DFT results

## Pt-Ag-Cu compound Pt3AgCu4 (space group Pmm2, no. 25), [010] axis strained uniaxially by -2%
r2SCAN+D3(BJ)-ATM results
volume: 13.6 Å³ per atom

## zirconium bismuth arsenide Zr3Bi2As (space group Cmcm, no. 63), lattice fixed to that of Zr3Bi2Sb
LDA results
density of electronic states g(E) within roughly 0.4 eV on either side of the Fermi level: 0.624 states/eV per atom

## Nb-Ru-Al-Ag compound Nb3Ru6AlAg2 (space group Immm, no. 71)
MACE-MPA-0 (machine-learned potential) results
B_0: 220 GPa

## PbGe2Se3 (space group P2_1/m, no. 11)
BLYP results
remark: doubtful: it includes the strain energy of another functional's geometry
formation energy per atom: -0.19 eV/atom

## magnesium chromium nitride Mg2CrN3 (space group C2/c, no. 15)
r²SCAN results
Debye temperature derived from elastic moduli: 690.9 K

## W-Co-Al compound W2Co3Al3 (space group P4mm, no. 99), lattice fixed to that of Ti2Co3Al3
revTPSS results
density of electronic states g(E) within roughly 0.2 eV on either side of the Fermi level: 0.814 states/eV per atom

## rhombohedral chromium(III) chloride (space group R-3, no. 148)
TPSS results
highest spin moment of any atom: 2.869 μ_B
measured: ordered moment = 2.86 μB (for Cr, at 5.5 K, by neutron diffraction, on a single crystal)

## arsenic dioxide (AsO2) (space group Pmna, no. 53)
rev-vdW-DF2 results
B_0: 44 GPa

## potassium cadmium titanium oxide K2CdTiO4 (space group I-4, no. 82), under +2.25% shear between [001] and [110]
GGA-PBEsol results
effective mass of electrons: 0.67 m0

## In3AlNP3 (space group P3m1, no. 156)
r²SCAN results
formation energy per atom: -0.27 eV/atom

## BaSrGeS4 (space group P2_1/m, no. 11), uniaxial [100] strain of -2.4%, laterally clamped
r²SCAN results
remark: doubtful
effective mass of electrons: 0.84 m0

## InSbSTe2 (space group Cm, no. 8)
HSE results
density of electronic states g(E) within roughly 0.2 eV on either side of the Fermi level: 0.361 states/eV per atom